formula  symmetry  case  theory  remark  result  expt.
BaSrZn<sub>2</sub>  P4/mmm, no. 123  -  r²SCAN  -  electrical resistivity at 300 K 31.3 μΩ-cm  -
AsPTe<sub>3</sub>  Cm, no. 8  -  r2SCAN+D3(BJ)  -  ρ 5.743 g cm⁻³; average nearest-neighbor distance ⟨d<sub>NN</sub>⟩ 2.634 angstrom; lattice parameter a 14.51 angstrom; cell length b 3.939 angstrom; lattice constant c 9.911 angstrom; interaxial angle β in the conventional cell 93.93 degrees  -
RbAgCaH4  I4mm  -  GW (G₀W₀@HSE06)  -  calculated smallest valence-to-conduction band gap at the same k-point 4.097 eV  -
TiZr2N  Immm  on the lattice of HfZr2N  HSE  -  DOS near E<sub>F</sub> (about ±0.2 eV) 0.419 states/eV per atom; Fermi velocity averaged over the Fermi surface 4.095 10⁵ m/s  -
YMo<sub>5</sub>  P4/mmm, no. 123  cell parameters taken from ScMo<sub>5</sub>  HSE  -  calculated band gap 0.00 eV  -
LaCo<sub>2</sub>Sn<sub>2</sub>B  P4/mmm, no. 123  -  GGA-PBEsol  doubtful: it relaxed to a cell whose proportions differ from the given one's by over 8%; without LO-TO splitting  highest phonon wavenumber at q = 0 (without LO–TO splitting) 416 cm^-1  -
AgAuZnGeTe4  I-4  lattice parameters set to AgAuCdGeTe4 values  GGA-PBEsol  without LO-TO splitting  highest phonon wavenumber at q = 0 (without LO–TO splitting) 192 cm^-1  -
Ba<sub>4</sub>As  Pm-3m, no. 221  -  GGA-PBEsol  -  heat of formation -0.44 eV atom⁻¹  -
Sc<sub>2</sub>CuAgSn<sub>2</sub>S<sub>6</sub>  Cm, no. 8  -  HSE  -  calculated smallest valence-to-conduction band gap at the same k-point 2.094 eV  -
Mg<sub>3</sub>BeO<sub>4</sub>  Cm, no. 8  -  GGA-PBEsol  -  calculated band gap 3.70 eV  -
Zn2Hf2SO5  P1  -  r²SCAN  -  static dielectric constant κ 24.9  -
InGa<sub>2</sub>AlP<sub>4</sub>  Pmm2, no. 25  -  r²SCAN  -  heat of formation -0.53 eV atom⁻¹  -
Mg<sub>2</sub>SnTe<sub>2</sub>Se<sub>2</sub>  P2, no. 3  at 6 GPa  HSE  -  calculated smallest valence-to-conduction band gap at the same k-point 0.715 eV  -
Te<sub>5</sub>Se  P1, no. 1  -  PET-OMAD-S (machine-learned potential)  -  average volume per atom 30.2 Å^3/atom  -
Cs<sub>2</sub>TiCl<sub>4</sub>Br<sub>2</sub>  C2/m, no. 12  -  GGA-PBEsol  -  G<sub>VRH</sub> 5.08 GPa; Young's modulus (Voigt–Reuss–Hill average) 13.24 GPa; ν<sub>VRH</sub> 0.304; longitudinal acoustic velocity (polycrystalline average) 2.196 km s⁻¹; aggregate shear-wave velocity V<sub>S</sub> 1.164 km s⁻¹  -
rutile-type ZrO<sub>2</sub>  -  at 4 GPa  GGA-PBEsol  -  average volume per atom 12.5 Å^3/atom  ZrO2 (P21/c) at ambient pressure: volume 11.70 Å³/atom (diffraction)
SrCa<sub>2</sub>Mg<sub>6</sub>Sb<sub>6</sub>  P-31m, no. 162  -  GGA-PBEsol  -  relative permittivity ε<sub>r</sub> (electronic contribution, averaged over directions) 10.58; Tr(κ<sub>L</sub>)/3 at 300 K 4.407 W/(m K); 300 K lattice thermal conductivity (LTC) transverse to the c axis 4.463 W/(m K); c-axis lattice thermal conductivity at 300 K 4.296 W/(m K); orientation-averaged phonon thermal conductivity at 300 K for isotopically pure material 4.452 W/(m K); mean long-wavelength refractive index 3.253  -
Ag<sub>5</sub>Li  Pmmm, no. 47  -  HSE  -  DOS near E<sub>F</sub> (about ±0.2 eV) 0.220 states/eV per atom  -
Sr2CuO3  Immm  +1% biaxial strain in the (010) plane  GGA-PBEsol  without LO-TO splitting  highest phonon wavenumber at q = 0 (without LO–TO splitting) 543 cm^-1  -
YScV<sub>2</sub>O<sub>8</sub>  I-4, no. 82  -  LDA  doubtful  hole conductivity effective mass (directional harmonic mean) 1.815 m_e  -
Pb<sub>3</sub>CdSSe<sub>3</sub>  R3m, no. 160  -  LDA  doubtful: it includes the strain energy of another functional's geometry  heat of formation -0.51 eV atom⁻¹  -
ZnHfN<sub>2</sub>  I-42d, no. 122  (001) biaxial strain, ε = +1.6%  r²SCAN  -  min. optical phonon freq. at Γ (imag. as negative) 141.6 cm^-1; relative permittivity ε<sub>r</sub> (electronic contribution, averaged over directions) 6.239; mean long-wavelength refractive index 2.498; linear birefringence (e-ray index minus o-ray index) 0.022  -
V<sub>3</sub>Mo<sub>3</sub>Sn<sub>2</sub>  R32, no. 155  -  MACE-MPA-0 (machine-learned potential)  -  G<sub>VRH</sub> 81.65 GPa; Young's modulus (Voigt–Reuss–Hill average) 211.9 GPa; c<sub>11</sub> 269.9 GPa; c<sub>12</sub> 116.7 GPa; c<sub>13</sub> 131.6 GPa; c<sub>33</sub> 270.7 GPa  -
Li<sub>2</sub>TlI<sub>3</sub>  P-4m2, no. 115  -  GGA-PBEsol  -  average volume per atom 32.9 Å^3/atom  -
GaAl<sub>2</sub>As<sub>2</sub>Sb  Imm2, no. 44  -  BEEF-vdW  -  G<sub>VRH</sub> 35.81 GPa; Young's modulus (Voigt–Reuss–Hill average) 88.87 GPa; ν<sub>VRH</sub> 0.241; Vickers hardness H<sub>V</sub> from an empirical formula 5.408 GPa; longitudinal acoustic velocity (polycrystalline average) 4.981 km s⁻¹  -
Ga<sub>6</sub>PNSb<sub>4</sub>  C222, no. 21  -  SG4  -  DOS near E<sub>F</sub> (about ±0.4 eV) 0.213 states/eV per atom  -
wurtzite MgSe  P6<sub>3</sub>mc, no. 186  -  LDA  -  average volume per atom 25.4 Å^3/atom  -
Hg<sub>4</sub>SnSe<sub>5</sub>  I4/mmm, no. 139  -  HSE  -  DOS near E<sub>F</sub> (about ±0.2 eV) 0.197 states/eV per atom  -
TaNb<sub>2</sub>Co<sub>6</sub>Cu<sub>3</sub>  Immm, no. 71  -  vdW-DF3-opt1  -  DOS near E<sub>F</sub> (about ±0.4 eV) 0.563 states/eV per atom  -
Sc3CoAu2  P4/mmm  -  PBEsol+DMFT  -  max. long-lived d moment (PM state) 0.335 μB; largest equal-time local magnetic moment of any d shell 1.458 μB; effective mass enhancement 1.201  -
Na<sub>4</sub>AgI<sub>5</sub>  Immm, no. 71  -  r²SCAN  -  average volume per atom 32.6 Å^3/atom  -
HfCoZn  Cmcm, no. 63  under uniaxial strain of +1.5% in the [100] direction  GGA-PBEsol  -  average volume per atom 14.6 Å^3/atom  -